[r2SCAN+rVV10] Cs2HgSe2 (space group Pbam): theoretical band gap = 2.26 eV; vs lab value: optical gap 3.0 eV (at an unstated temperature, by diffuse reflectance, on a powder)
[GGA-PBEsol] SrPd2Be2 (space group I4/mmm): formation energy = -0.42 eV per atom
[r2SCAN+rVV10] CuSnNbS5 (space group P2_1/m): density = 4.34 g/cm³, energy above competing phases = 43 meV/atom, cohesive energy = 4.43 eV/atom
[r²SCAN] LiMnSb (space group P4/nmm): theoretical band gap = 0.91 eV
[r²SCAN] Mg3Sc2Ge3O12 (space group Ia-3d): volume = 11.2 Å³ per atom
[r²SCAN] NaCl-type ErS: volume = 20.1 Å³ per atom; vs lab value: volume 20.15 Å³/atom (diffraction)
[r2SCAN+rVV10] AlC2O3 (space group C2/m): volume = 10.9 Å³ per atom
[r2SCAN+rVV10] Li2SeCl6 (space group P312): formation energy = -1.18 eV per atom
[r2SCAN+rVV10] CaIrAs (space group P213): formation energy = -0.82 eV per atom
[HSE06] Ba2GaSbO6 (space group Fm-3m): theoretical least direct gap = 2.14 eV
[phonons alone in r2SCAN, at 300 K] La3P2I (space group P-3m1): mean free path of electrons at 300 K in r2SCAN = 7.2 nm
[GGA-PBEsol] Ca2N (space group R-3m): resistivity at 300 K of a square wire 8 nm wide = 27.3 μΩ cm